Calculations on GaAl3N4 (C2/m) (-3% biaxial strain in the (001) plane, other dimensions held) with PET-OMat-S (machine-learned potential) yield a strain energy per atom of 32.68 meV/atom and a mean biaxial stress (tension positive) of -20.78 GPa.

Calculations on Cs3La2ScS6 (Cm) with GGA-PBEsol yield a polycrystalline shear modulus in the Voigt-Reuss-Hill approximation of 20.78 GPa, a Young's modulus (Voigt–Reuss–Hill average) of 53.42 GPa, a highest zone-center phonon frequency of the computed cell of 257.4 1/cm, a CsScS2–CsLaS2 mixing energy (R3m endmembers as reference) of 20.12 meV/atom, a ν_H of 0.285 and a v_L (polycrystal) of 4.003 km s⁻¹.

Calculations on Sc3GaO (Pm-3m) with DFT-LDA yield a volume of 15.4 Å³ per atom.

With PET-OMat-S (machine-learned potential), we obtain for orthorhombic PdIn3 (Cmcm) a polycrystalline shear modulus in the Voigt-Reuss-Hill approximation of 14.19 GPa, a Young's modulus (Voigt–Reuss–Hill average) of 38.02 GPa, a ν_H of 0.340, a v_L (polycrystal) of 2.791 km s⁻¹, a polycrystalline shear wave velocity of 1.374 km s⁻¹ and a Debye temperature from elastic constants of 157.3 K.

Calculations on SnCd2SSe2 (P3m1) with PET-MAD-S 1.6 (machine-learned potential) yield a polycrystalline shear modulus in the Voigt-Reuss-Hill approximation of 27.01 GPa, a Young's modulus (Voigt–Reuss–Hill average) of 70.85 GPa, an elastic tensor component C11 of 96.73 GPa, an elastic tensor component C12 of 45.05 GPa, an elastic tensor component C13 of 46.29 GPa and an elastic tensor component C33 of 94.84 GPa.

Calculations on monoclinic FeCo2In3Ga (C2/m) with HISS (remark: doubtful) yield a volume of 18.3 Å³ per atom.

Calculations on trigonal ordered Cd0.125Hg0.5Zn0.375Te (P3m1) with DFT-LDA yield a volume of 31.4 Å³ per atom.

With PET-OMAD-S (machine-learned potential), we obtain for rhombohedral InAl3AsBi3 (R3m) a volume of 30.8 Å³ per atom.

With r2SCAN meta-GGA, we obtain for trigonal Cu3Ir4Ge2 (P-3m1) a volume of 13.3 Å³ per atom.

With GFN1-xTB (tight binding), we obtain for orthorhombic AlInGa4PAs5 (Pmm2) a polycrystalline shear modulus in the Voigt-Reuss-Hill approximation of 27.20 GPa, a Young's modulus (Voigt–Reuss–Hill average) of 71.18 GPa, a highest zone-center phonon frequency of the computed cell of 334.6 1/cm, an In2Ga4PAs5–Al2Ga4PAs5 mixing energy (Pmm2 endmembers as reference) of -21.61 meV/atom, a ν_H of 0.308 and an empirically estimated Vickers hardness of 4.107 GPa.

With MACE-MPA-0 (machine-learned potential), we obtain for Ti3VGa2N2 (P3m1) a lowest zone-center optical phonon frequency (negative if imaginary) of 82.13 1/cm.

With r2SCAN meta-GGA, we obtain for Mg2TaN3 (C2/c) a harmonic mean of the directional hole effective masses of 0.615 m_0.

With GGA-PBEsol, we obtain for ZrSi2-type hafnium disilicide (under 4 GPa pressure) a density of states within about 0.2 eV of the Fermi energy of 0.213 states/eV per atom.

Calculations on PbTi2O5 (Pmmn) (at 3 GPa) with GGA-PBEsol (remark: without LO-TO splitting) yield a highest-frequency Γ mode without LO–TO splitting of 765 1/cm.

With GGA-PBEsol, we obtain for orthorhombic In2Al3As3Bi2 (Imm2) (fixed In2Al3As3Sb2 cell) a calculated bandgap of 0.00 eV.

Calculations on trigonal In4Ga2P3As3 (P3m1) with PET-OMat-S (machine-learned potential) (remark: without LO-TO splitting) yield a highest-frequency Γ mode without LO–TO splitting of 339 1/cm.

Calculations on Ni3Sn-type MoRh3 with GGA-PBEsol yield a volume of 13.8 Å³ per atom. Experimentally, it has a volume of 14.02 Å³/atom (diffraction).

With GGA-PBEsol, we obtain for monoclinic Ba4Y3LuO10 (Cm) (under biaxial strain of -2% in the (010) plane) a calculated minimum direct energy gap of 2.583 eV.

Calculations on orthorhombic Ca3CdO4 (Pmmm) (under biaxial strain of -1.5% in the (001) plane) with GGA-PBEsol yield a lowest zone-center optical phonon frequency (negative if imaginary) of 106.0 1/cm, an ε_∞ (isotropic average) of 4.355 and an orientationally averaged refractive index in the long-wavelength limit of 2.087.

With HSE06 hybrid DFT, we obtain for cubic Ta2WCo (Fm-3m) (remark: without LO-TO splitting) a highest-frequency Γ mode without LO–TO splitting of 212 1/cm.

Calculations on chalcopyrite magnesium silicon arsenide ((001) in-plane biaxial strain of +3%, no out-of-plane cell relaxation) with r2SCAN+D3(BJ) yield a strain energy per atom of 18.98 meV/atom and a mean biaxial stress (tension positive) of 4.173 GPa.

With r2SCAN meta-GGA, we obtain for orthorhombic calcium orthostannate (Pbam) (under biaxial strain of +3% in the (001) plane) (remark: without LO-TO splitting) a highest-frequency Γ mode without LO–TO splitting of 593 1/cm.

With GGA-PBEsol, we obtain for rhombohedral BeHg3TeS3 (R3m) (-0.8% uniaxial strain parallel to [1-100]) a volume of 24.0 Å³ per atom.

Calculations on stannite-type CZTSe (-2.4% uniaxial strain parallel to [110]) with GAM yield a lowest zone-center optical phonon frequency (negative if imaginary) of 53.16 1/cm.

With DD-r2SCANH, we obtain for triclinic AgTlSnCl3F3 (P1) a calculated bandgap of 6.14 eV.

Calculations on Au2Ga2S3Se (C2) with GGA-PBEsol yield a volume of 21.3 Å³ per atom.

With GGA-PBEsol, we obtain for tetragonal In2AlAsSb2 (I-4m2) (under biaxial strain of +3% in the (001) plane) (remark: without LO-TO splitting) a highest-frequency Γ mode without LO–TO splitting of 300 1/cm.

Calculations on tetragonal lithium peroxide (P42/mnm) with HSE06 hybrid DFT yield a calculated bandgap of 5.49 eV. Measurements on LiO (P63/mmc) find an optical gap of 3.0 eV (powder, 295 K, UV/Vis diffuse reflectance).

With PET-OMAD-S (machine-learned potential), we obtain for tetragonal ScTiCu4ZnAl (P4/mmm) a lowest zone-center optical phonon frequency (negative if imaginary) of 47.91 1/cm.

With HSE06 hybrid DFT, we obtain for tetragonal Mo2NbRu2Cu (P4mm) a calculated bandgap of 0.00 eV.

With BEEF-vdW, we obtain for rhombohedral Ti2PtN (R-3m) (remark: doubtful) an unscreened plasma frequency along c of 2.112 eV.

Calculations on rhombohedral LaPtAl4Ge2 (R-3m) with HSE06 hybrid DFT (remark: without LO-TO splitting) yield a highest-frequency Γ mode without LO–TO splitting of 318 1/cm.